Calculated properties

compound & space group & system & theory & remark & theoretical band gap [eV] & observed \\
\hline
cubic HfSiO$_{4}$ & F$\bar{4}$3m, No. 216 & -3.6% [111] uniaxial strain & HSE06@PBE & - & 6.35 & unstrained HfSiO4 (amorphous): band gap = 6.0 eV \\
tetragonal Al$_{2}$PAs & P$\bar{4}$m2, No. 115 & +3% [100]/[001] shear strain & WC & - & 0.99 & - \\
trigonal Zn$_{4}$S$_{3}$Te & P3m1, No. 156 & - & GW (G0W0 from PBE) & - & 1.15 & - \\
cubic BaSrTi$_{2}$O$_{6}$ & Fm$\bar{3}$m, No. 225 & - & WC & - & 1.75 & BaSrTi2O6 (alloy, Pm-3m): band gap = 3.46 eV (film, optical absorption edge) \\
RbPbI2Br & P4/mmm & - & PBEsol & - & 1.20 & - \\
orthorhombic MgGeO$_{2}$ & Amm2, No. 38 & at 5 GPa & GLLB-SC & - & 2.07 & - \\
monoclinic TiIrSi$_{2}$ & P2$_{1}$/m, No. 11 & +1.5% [001] uniaxial strain & PBEsol & - & 0.00 & - \\
MgGeO$_{3}$ ilmenite & - & - & PBE & - & 4.00 & MgGeO3 (Pbca): optical gap = 5.68 eV (polycrystal, 295 K, diffuse reflectance) \\
tetragonal VMoO$_{5}$ & P4/n, No. 85 & - & r2SCAN & - & 0.65 & optical gap = 0.9 eV (direct allowed plot, lower of two edges, photoacoustic spectroscopy) \\
cubic Cu & Fm$\bar{3}$m, No. 225 & - & vdW-DF & - & 0.00 & band gap = 0 eV (a metal, no gap) \\
trigonal HfSi$_{7}$C$_{8}$ & P3m1, No. 156 & constrained to the GeSi$_{7}$C$_{8}$ lattice & GFN1-xTB (tight binding) & - & 1.34 & - \\
rhombohedral InBP$_{2}$ & R3m, No. 160 & - & PBE+D3(BJ) & doubtful: so small a gap may close between the k-points & 0.02 & - \\
GaBNP & P-6m2 & +2.4% uniaxial strain along [11-20], other dimensions held & HSE06@PBE & - & 0.65 & - \\
MnFeGe & P63/mmc & -0.5% biaxial strain in the (0001) plane & LDA & - & 0.00 & - \\
FeB-type LaSi & - & at 4 GPa & WC & - & 0.00 & LaSi (Pnma) at ambient pressure: band gap = 0 eV (metallic, no gap) \\
In3GaAs2Sb2 & Cm & +1.2% biaxial strain in the (010) plane & HSEsol & - & 0.00 & - \\
trigonal AlBP$_{2}$ & P$\bar{3}$m1, No. 164 & - & revTPSS & - & 0.00 & - \\
tetragonal Mg$_{4}$SiGe & P4/mmm, No. 123 & -1.5% [100] uniaxial strain & PBE & - & 0.00 & - \\
Cu2Bi2SbNCl2 & R3m & at 1.5 GPa & LDA & - & 0.00 & - \\
cubic Li$_{2}$AgSn & Fm$\bar{3}$m, No. 225 & - & rVV10 & - & 0.00 & - \\
hexagonal SiGe & P$\bar{6}$m2, No. 187 & +2.4% equibiaxial strain in (10$\bar{1}$0), other strain components zero & LDA & - & 0.00 & Si0.5Ge0.5 (alloy, amorphous): optical gap = 1.45 eV (film, hydrogenated a-Si,Ge:H, about 50 at.% Ge, glow discharge, Tauc plot) \\
cubic Ge$_{3}$N$_{4}$ & I$\bar{4}$3d, No. 220 & - & PBE0 & - & 4.18 & - \\
GaVTe4 & P-6m2 & on the lattice of AlVTe4 & PBE+D3(BJ) & - & 0.00 & - \\
Zn4S3Se & P3m1 & - & GW (G0W0 from PBEsol) & - & 2.64 & - \\
hexagonal Cs$_{5}$NaSe$_{3}$ & P$\bar{6}$2m, No. 189 & - & r2SCAN & - & 1.58 & - \\
B2 NiAl & Pm-3m & on the lattice of IrAl & LDA+SOC & - & 0.00 & unstrained NiAl (CsCl structure, Pm-3m): band gap = 0 eV (metallic, no gap) \\
hexagonal MgFBr & P6$_{3}$/mmc, No. 194 & +2.4% [1$\bar{1}$00] uniaxial strain & r2SCAN & - & 4.63 & - \\
PdBrCl & Cc & +1% uniaxial strain along [100] & optB88-vdW & - & 0.60 & - \\
Sb$_{2}$Se$_{2}$Te & - & ultrathin sheet, ε$_{biax}$ = +3% in plane & rev-vdW-DF2 & - & 0.50 & - \\
SnO & - & ultrathin sheet & PBEsol & - & 2.99 & - \\
tetragonal Ba$_{3}$Hf$_{3}$Al$_{2}$ & P$\bar{4}$m2, No. 115 & - & WC & - & 0.00 & - \\
TaNbN2 & I41/amd & - & r2SCAN & - & 0.00 & - \\